Computed values

We ran PBEsol on wurtzite ZnTe and found that its cell volume per atom is 28 A^3/atom. In the lab, it shows a volume of 27.59 Å³/atom (diffraction). When SrScPt2Ga4 in Amm2 is calculated with r2SCAN, the cell volume per atom is 19 A^3/atom. We ran HSE06+D3(BJ) on rhombohedral Pd₃SeS₅ in R3 and found that its cell volume per atom is 17 A^3/atom. We ran PBEsol on tetragonal ordered WGe₀.₅Si₁.₅ in P4/mmm and found that its cell volume per atom is 14 A^3/atom. When monoclinic Ge₅C₃ in Cm (+2% biaxial strain in the (001) plane) is calculated with r2SCAN, the cell volume per atom is 15 A^3/atom. When monoclinic TaRuCoPt in P2/m is calculated with HSEsol, the cell volume per atom is 13 A^3/atom. When Au2ZnSb in R3m is calculated with HISS+SOC, the cell volume per atom is 21 A^3/atom. We ran r²SCAN+D3(BJ)-ATM+SOC on monoclinic ScBS₃ in C2/m and found that its cell volume per atom is 16 A^3/atom.